First-principles data

| Crystal | Symmetry | System | Theory | Remark | Calculated smallest direct gap [eV] | measured |
|---|---|---|---|---|---|---|
| AgAlO2 | Pna21 | (010) surface, 10.3 Å film | PBEsol | - | 0.926 | - |
| CdTeMoO₆ | P-42₁m, #113 | - | HSE06@PBE | - | 4.718 | band gap = 3.59 eV (tetragonal) |
| NaI | Fm-3m | (110) surface, 11.3 Å film | r2SCAN | - | 3.888 | bulk NaI (Fm-3m): band gap = 5.8 eV |
| B₂NP | R3m, #160 | - | optB88-vdW | - | 1.557 | - |
| InGaZnO4 | R3m | (11-20) surface, 8.3 Å film | LDA | - | 1.515 | bulk InGaZnO4 (R-3m): band gap = 3.27 eV (powder, optical gap) |
| Ge₄H | - | atomically thin sheet, H → Cl in the outermost H layer | revPBE+D3(BJ) | doubtful: the gap is so narrow that the bands may be crossed or inverted | 0.041 | - |
| SnGeSe4 | C2/m | sheet, 2 layers | PBE+D3(BJ) | doubtful: the gap is so narrow that the bands may be crossed or inverted | 0.145 | - |
| 2H-SiC | P63mc | - | HSE06@PBE | - | 5.069 | SiC (cubic, F-43m): smallest direct gap = 6.0 eV (300 K) |
| wurtzite ZnTe | P63mc | (10-10) surface, 11.1 Å film | PBEsol | - | 1.673 | ZnTe (P63mc): band gap = 2.3 eV (nanostructure, micro-photoluminescence of single nanowires at room temperature) |
| zinc-blende SiGe | F-43m | - | HSE06@PBE | - | 2.118 | - |
| TiS₂ (titanium disulfide) | P6₃/mmc, #194 | atomically thin sheet, 2L | PBE | - | 0.893 | - |
| beta-Sn3N4 | P63/m | (0001) surface, 3.4 Å film | PBE | - | 1.290 | bulk Sn3N4 (γ, spinel, Fd-3m): band gap = 1.6 eV (direct, approximate) |
| Pb₂SSe | R-3m, #166 | (11-20)-oriented surface, 8.5-Å-thick slab | LDA | - | 1.126 | bulk PbS0.5Se0.5 (alloy, Fm-3m): band gap = 0.33 eV (300 K) |
| Ga₅As₂Sb₃ | - | (100)-oriented film, slab thickness ca. 8 Å, Miller indices {110} in the underlying cubic lattice, N substitution at the outermost As positions | HSE06 | - | 1.393 | - |
| AlGa₂P₂As | Cm, #8 | - | LDA | - | 1.515 | - |
| InAlO3 | Cc | - | HSE06 | - | 4.092 | - |
| wurtzite zinc sulfide | - | (11-20)-oriented surface, 3.8-Å-thick slab | PBE+D4 | - | 3.186 | bulk ZnS (2H, P63mc): band gap = 3.91 eV (2 K, gap at Gamma) |
| SnTiSr₂O₆ | I4/m, #87 | - | HSEsol | - | 4.587 | - |
| moganite (silica) | - | - | LDA | - | 5.910 | SiO2 (P42/mnm): optical gap = 8.75 eV (single crystal, 290 K, optical absorption threshold) |
| wurtzite cadmium sulfide | - | (10-10)-oriented surface, 14.6-Å-thick slab | PBE+D3(BJ) | - | 1.357 | bulk CdS (greenockite, P63mc): band gap = 2.4 eV |
| SnMgAs₂ | R3m, #160 | (11-20)-oriented surface, 8.6-Å-thick slab | r2SCAN | - | 0.844 | - |
| ZrHfSe₄ | P2₁/m, #11 | atomically thin sheet, 2L | MS2 | - | 0.510 | - |
| wurtzite AlP | P63mc | (11-20) surface, 9.7 Å film | optB86b-vdW | - | 1.931 | bulk AlP (zincblende, F-43m): smallest direct gap = 3.63 eV (at zone centre, extrapolated to 0 K) |
| Zn₃SnMg₂S₃Se₃ | P31m, #157 | (10-10)-oriented surface, 12.1-Å-thick slab | LDA | - | 1.407 | - |
| MoSSe | Cm, #8 | atomically thin sheet, 3L | HSE06@PBE | - | 1.828 | - |
| LiAlS₂ (lithium aluminum disulfide) | R3m, #160 | (11-20)-oriented surface, 5.7-Å-thick slab | PBE | - | 2.050 | - |
| AlIn₂P₂As | P3m1, #156 | (11-20)-oriented surface, 4.2-Å-thick slab | rev-vdW-DF2 | - | 1.856 | - |
| SnSi3 | R3m | - | HSEsol | - | 0.822 | - |
| BAs (boron arsenide) | P-6m2, #187 | atomically thin sheet, 3L | HSE06@PBE | - | 1.068 | bulk BAs (F-43m): smallest direct gap = 4.12 eV (298 K, ellipsometry) |
| corundum-type In2O3 | R-3c | (0001) surface, 4.9 Å film | revPBE | - | 1.224 | bulk In2O3 (cubic, Ia-3): band gap = 2.8 eV (direct) |
| Al₅P₂As₃ | Cm, #8 | (010)-oriented surface, 4.0-Å-thick slab | revPBE+D3(BJ) | - | 2.230 | - |
| CuLiHBr | R3m, #160 | (11-20)-oriented surface, 7.5-Å-thick slab | HSE03 | - | 3.659 | - |